Simulation summary

We ran DFT-r2SCAN on AlCoRh2(110) in Fm-3m and found that its work function Φ is 4.8 eV.

When Ta2Ge in Pnma is calculated with DFT-r2SCAN, the heat of formation is -0.4 eV per atom.

When Sn3WO6 in C2/c (carriers: holes) is calculated with HSE06 with spin-orbit coupling where it matters, averaged at 300 K, over all directions, the HSE06 mean hole effective mass mh* is 1.87 m₀.

When Hf2N3Sc in P-3m1 is calculated with r2SCAN, at 300 K with vibrations, the phonon-corrected volume V at 300 K from the r2SCAN meta-GGA is 11.61 A^3/atom.

We ran HSE06+D3 on O3PbSn in R-3 and found that its V/N is 17 A^3/atom. Experimentally, O3PbSn (Fd-3m) has a volume of 15.39 Å³/atom (diffraction).

When Fe7Ni2 in P-3m1 is calculated with DFT-r2SCAN, the V/N is 12 A^3/atom.

We ran DFT-r2SCAN on O10Sr5Ta2 in P21 and found that its electronic contribution to the dielectric constant from r2SCAN is 3.57.

When AgGaMg2Te4 in I-42m is calculated with HSE06 with independent particles, the ε∞ (HSE06-IPA) is 6.32 and the optical absorption coefficient at 248 nm (HSE06 bands) is 74.73 per μm.

When Pt in Im-3 is calculated with DFT-r2SCAN, the density is 20.53 g/cm^3, the crystal binding energy relative to isolated atoms is 5.55 eV per atom and the Fermi-level density of states is 1.501 per eV per atom. Experiment gives Pt (Fm-3m) a cohesive energy of 5.85 eV per atom (298 K). Experiment gives Pt (cubic, Fm-3m) a density of 21450 kg/m³ (293 K).

When MgO6Sr2U(11-1) in P21/c is calculated with DFT-r2SCAN, the surface energy σ is 1.1 J/m^2.

We ran r2SCAN, from the optical spectrum on AlNSc2 in C2/c and found that its Drude plasma frequency is 2.25 eV.

We ran r2SCAN with the coupling to phonons on MgS3Sc2 in P-3m1 and found that its electronic specific heat coefficient γ calculated with r2SCAN is 9.71 mJ/(mol K²).